DFT results

- AuInS2 (#33): RS-DDH onset of strong absorption (10 per μm) 3.178 eV, reflectance at 589 nm 21.76 %, refractive index at 589 nm 2.748, extinction coefficient at 589 nm 0.000, refractive index at 193 nm 2.411, extinction coefficient at 193 nm 1.625
- Ag3Be2F7 (#139), at 16 GPa: r2SCAN meta-GGA theoretical smallest direct gap 1.661 eV
- HfTiVTe6 (#156): PBEsol+SOC density of states within about 0.2 eV of the Fermi level 0.589 states/eV per atom, largest spin moment on one atom 1.412 μB, largest orbital moment on one atom, in size 0.030 μB
- PbCoS2 (#129), no spin: DFT (PBEsol) volume 18.5 Å³/atom
- Pt2Pb5 (#166): r2SCAN+rVV10 density of states within about 0.2 eV of the Fermi level 0.473 states/eV per atom
- RuWO5 (#15): r2SCAN meta-GGA density of states within about 0.4 eV of the Fermi level 0.519 states/eV per atom
- wakefieldite (yttrium orthovanadate): DFT (PBEsol) shear modulus (Hill average) 50.70 GPa, Young's modulus (Hill average) 135.5 GPa, elastic constant C11 248.2 GPa, elastic constant C12 50.71 GPa, elastic constant C13 87.29 GPa; vs observed: Young's modulus 133 GPa, C11 244.5 GPa (zircon, 300 K, ultrasonic), C12 48.9 GPa, C13 81.2 GPa
- FeCoPtPd (#47): PBEsol+SOC density of states within about 0.2 eV of the Fermi level 0.747 states/eV per atom, largest spin moment on one atom 2.970 μB, largest orbital moment on one atom, in size 0.091 μB